Mg2YSi2 (P4/mmm), biaxial ε∥ = +0.8%, (001) plane / DFT-r2SCAN (remark: without LO-TO splitting) / ω_max(Γ) 484 1/cm
TiNb2C2 (R-3m) / MACE-MPA-0 (machine-learned potential) (remark: without LO-TO splitting) / ω_max(Γ) 643 1/cm
GeSn2 (P3m1), uniaxial [0001] strain of +4.5%, laterally clamped / DFT-r2SCAN (remark: without LO-TO splitting) / ω_max(Γ) 209 1/cm
Sn3NiN (Cmcm) / PET-OMat-S (machine-learned potential) (remark: without LO-TO splitting) / ω_max(Γ) 281 1/cm
HfRuI6 (P-31m), +1.5% (0001) biaxial strain, out-of-plane dimension fixed / r2SCAN+D3(BJ) (remark: without LO-TO splitting) / ω_max(Γ) 198 1/cm
Cd5SSeTe3 (R3m) / Stillinger-Weber (force field) (remark: without LO-TO splitting) / ω_max(Γ) 338 1/cm
MgZn3O4 (Cmmm) / DFT-PBEsol (remark: without LO-TO splitting) / ω_max(Γ) 521 1/cm
InAl2P3 (I-4m2) / DFT-r2SCAN (remark: without LO-TO splitting) / ω_max(Γ) 439 1/cm
HfSeTe (P3m1), pressurized to 1.5 GPa / r2SCAN+rVV10 (remark: without LO-TO splitting) / ω_max(Γ) 209 1/cm
Ru2CuAl3 (Cmmm), pressurized to 2.5 GPa / DFT-r2SCAN (remark: without LO-TO splitting) / ω_max(Γ) 401 1/cm
ScCuIn (P63/mmc) / SevenNet-l3i5 (machine-learned potential) (remark: without LO-TO splitting) / ω_max(Γ) 250 1/cm
GaBr2I (C2/m), pressurized to 4 GPa / r2SCAN+D3(BJ) (remark: without LO-TO splitting) / ω_max(Γ) 325 1/cm
Ga7P6Sb (R3m), in the In7P6Sb lattice / SevenNet-l3i5 (machine-learned potential) (remark: without LO-TO splitting) / ω_max(Γ) 281 1/cm
Al3SbS4Se2 (Cm) / SevenNet-0 (machine-learned potential) (remark: without LO-TO splitting) / ω_max(Γ) 434 1/cm
YLuPSbO8 (I-4m2), in the YLuPAsO8 lattice / DFT-r2SCAN (remark: without LO-TO splitting) / ω_max(Γ) 1083 1/cm
MoIr (P4/mmm), in the VIr lattice / DFT-PBEsol (remark: without LO-TO splitting) / ω_max(Γ) 224 1/cm
YOsGe3 (I4mm) / DFT-HSE06 (remark: without LO-TO splitting) / ω_max(Γ) 297 1/cm
Cu7Sn (Fm-3m) / DFT-HSE06 (remark: without LO-TO splitting) / ω_max(Γ) 240 1/cm
NaCl-type indium monophosphide / DFT-HSE06 (remark: without LO-TO splitting) / ω_max(Γ) 152 1/cm [observed: InP (F-43m): highest zone-centre phonon 304 cm⁻¹ (at room temperature, by Raman scattering, on a single crystal)]
B3N2P (I-4m2), biaxial ε∥ = +0.75%, (110) plane / DFT-r2SCAN (remark: without LO-TO splitting) / ω_max(Γ) 1039 1/cm
AlCu (P6/mmm), uniaxial [1-100] strain of +2.4%, laterally clamped / HSEsol (remark: doubtful: differences from other cells or methods may come from unequal k-meshes, smearings or other settings; without LO-TO splitting) / ω_max(Γ) 345 1/cm
Ag4Zn (Immm) / DFT (LDA) (remark: without LO-TO splitting) / ω_max(Γ) 193 1/cm
LiTcF6 (Fm-3m) / AM05 (remark: without LO-TO splitting) / ω_max(Γ) 678 1/cm
Mg2Al2S2Se3 (P-3m1), -3% [1-100] uniaxial strain / HSE06+D3 (remark: without LO-TO splitting) / ω_max(Γ) 587 1/cm
SnSiO4 (Pnc2) / DFT-PBEsol (remark: without LO-TO splitting) / ω_max(Γ) 802 1/cm
SiGe4C (P3m1), pressurized to 3 GPa / DFT-HSE06 (remark: without LO-TO splitting) / ω_max(Γ) 676 1/cm
Bi2S2Se (Immm) / DFT (LDA) (remark: without LO-TO splitting) / ω_max(Γ) 215 1/cm
LaAlCN2O2 (P3m1) / SevenNet-l3i5 (machine-learned potential) (remark: without LO-TO splitting) / ω_max(Γ) 2157 1/cm
HgCd4SeTe4 (R3m) / Stillinger-Weber (force field) (remark: without LO-TO splitting) / ω_max(Γ) 234 1/cm
Ti2ZrVGe2 (P-4m2) / DFT-PBEsol (remark: without LO-TO splitting) / ω_max(Γ) 321 1/cm
MoSbBi (I4/mmm) / rVV10 (remark: without LO-TO splitting) / ω_max(Γ) 229 1/cm
LuTl2InCl6 (R3) / DFT-PBEsol (remark: without LO-TO splitting) / ω_max(Γ) 264 1/cm